CuPt-ordered In0.5Ga0.5P; r2SCAN; atomic volume: 23.0 Å^3/atom
Zn2PN3 [No. 9], species: N2, start: crystal; r2SCAN; first-step weight loss due to N2 release: 20.6 %
LiYTe2 [P2/m]; r2SCAN; atomic volume: 31.2 Å^3/atom
Na3PbTi2C6N12 [No. 146]; r2SCAN (remark: the magnetic order is undecided); magnetic moment: 0.04 μ_B/atom
La2Ge2VN5 [No. 81]; r2SCAN; atomic volume: 16.8 Å^3/atom
lanthanum(III) fluoride [No. 62]; DD-RSH-CAM with spin-orbit coupling; computed electronic band gap: 13.05 eV [experiment: LaF3 (P-3c1): optical gap 10.1 eV (295 K, synchrotron VUV absorption edge)]
PdCo2Y2 [No. 139]; PBEsol; magnetic moment: 0.00 μ_B/atom
La5HgAs2O [I4/mcm]; r2SCAN; computed electronic band gap: 0.00 eV
AlFeCuLiO4 [No. 156]; r2SCAN+U (remark: the magnetic order is undecided); maximum local magnetic moment: 3.96 Bohr magnetons; saturation magnetization: 0.76 T; energy of the lowest non-ferromagnetic order relative to the ferromagnetic state: 0.0 meV per magnetic atom
TiSbO2 [C2/c]; r2SCAN+U; atomic volume: 16.5 Å^3/atom
Fe4CoNiPd2Al8 [I4/mmm], element: Al, hole: whole; r2SCAN, with a whole hole; σ_abs at the first Al K-edge XAS peak (FCH): 0.241 Mb
MnTiB4 [No. 55]; r2SCAN; bulk modulus B0: 242 GPa
Ni20Co3B6 [No. 225]; r2SCAN; modulus of elasticity in shear: 99 GPa; modulus of elasticity: 260 GPa
Al4As2Se3 [Cm]; r2SCAN+rVV10; mass per unit volume: 3.82 g/cm3; formation energy ΔEcp relative to the most competing phases: 6 meV/atom; cohesive energy: 4.06 eV/atom
VSi6C6HS2 [No. 156]; r2SCAN; atomic volume: 11.8 Å^3/atom
AlMn2 [No. 139]; OFR2; enthalpy of formation: -0.24 eV/atom
Rh3B2 [No. 31], spin polarisation off; r2SCAN; enthalpy of formation: -0.24 eV/atom
RhPS [No. 29], light: 405, lifetime: 1, gap: G0W0, bands: semilocal; a photovoltaic cell's simulation (drift-diffusion, with G0W0's gap and AMSET on r2SCAN's bands); PCE under a 405 nm laser: 47.2 %; open-circuit photovoltage under laser excitation at 405 nm: 1.64 V; zero-bias spectral responsivity (SR) at a laser wavelength of 405 nm: 327 mA/W; FF under 405 nm laser irradiation: 88 %
Fe3Mn2F13 [No. 65]; r2SCAN+U; magnetic moment: 0.00 μ_B/atom
MgNi2GeO5 [C2/m]; r2SCAN+U; magnetic moment: 0.00 μ_B/atom
IrNi2Cr [No. 59]; r2SCAN; magnetic moment: 0.00 μ_B/atom
In2CoNd [No. 51]; r2SCAN; atomic volume: 22.6 Å^3/atom
Sr5BaAs3 [No. 69]; r2SCAN; computed electronic band gap: 0.00 eV
Cr3NiO6 [No. 146]; r2SCAN+U; mass per unit volume: 5.36 g/cm3; formation energy ΔEcp relative to the most competing phases: 28 meV/atom